{"formula": "rhombohedral ZnS2O6F2", "sg": "No. 148", "xc": "a hybrid's calculation of manganese's light (HSE06 ΔSCF on r²SCAN+U's structure, scaled to measurement)", "emission energy Eem of Mn²⁺ [eV]": 2.07}
{"formula": "CdSO4", "sg": "P6222", "xc": "a hybrid's calculation of manganese's light (HSE06 ΔSCF on r²SCAN+U's structure, scaled to measurement)", "emission energy Eem of Mn²⁺ [eV]": 2.29}